Calculated properties

Nb4Cd3 in I4/mmm by DFT-PBEsol -> atomic volume 18.9 Å^3/atom
tetragonal Hf$_{2}$RuGe$_{2}$ in P4/mbm by BEEF-vdW -> atomic volume 17.3 Å^3/atom
tetragonal Ni$_{9}$AuSb$_{2}$ in P4/mmm by DFT-PBEsol -> atomic volume 12.3 Å^3/atom
monoclinic Hg$_{3}$Bi$_{2}$S$_{2}$Cl$_{8}$ in C2/m, -0.8% biaxial strain in the (100) plane by r2SCAN+D3(BJ) -> atomic volume 26.4 Å^3/atom; vs experimental value: unstrained Hg3Bi2S2Cl8 (C2/m): volume = 26.40 Å³/atom (293 K, diffraction)